With HSE06 hybrid DFT, we obtain for orthorhombic Li2SiTe3 in Imm2, no. 44 (on the lattice of Li2GeTe3) a mean distance to the nearest neighbour of 2.581 Å and a mean distance from the Si site to its 4 nearest neighbours of 2.563 Å.

With DFT (PBEsol), we obtain for tetragonal GdAuOSe in P4/nmm, no. 129 a volume of 17.9 Å³/atom.

Calculations on orthorhombic HgBr2 (mercuric bromide) in Cmc21, no. 36 (at 1.5 GPa) with optB88-vdW (remark: doubtful) yield a volume of 27.2 Å³/atom. In the lab, HgBr2 (Cmc21) at ambient pressure shows a volume of 32.73 Å³/atom (diffraction).

With r2SCAN meta-GGA, we obtain for Ba3Sr3Pb2SbGe3 in C2 (+2% biaxial strain in the (010) plane) a longest distance from Ge to its first shell of neighbours of 2.929 Å and a strain normal to the (010) plane of -1.252 %.

Calculations on rhombohedral CuScSeTe in R3m, no. 160 (-1.5% uniaxial strain along [11-20]) with DFT (PBEsol) (remark: doubtful: the gap is so narrow that the bands may be crossed or inverted) yield a theoretical smallest direct gap of 0.838 eV.

Calculations on monoclinic H8Ni3P2O12 in P21/c, no. 14 with PBEsol+DMFT yield a largest lasting moment of a d shell in the paramagnet of 1.894 μB and a largest instantaneous moment of a d shell of 1.921 μB.

Calculations on cubic Fe12Co3Ni intermetallic in Pm-3m, no. 221 with HSE06 hybrid DFT yield a theoretical band gap of 0.00 eV.

Calculations on CuH in Fm-3m with r2SCAN meta-GGA (remark: doubtful: the k-mesh, or the interpolation on it, may be too coarse) yield an elastic constant C11 of 140.3 GPa, an elastic constant C12 of 148.2 GPa and an elastic constant C44 of 54.74 GPa.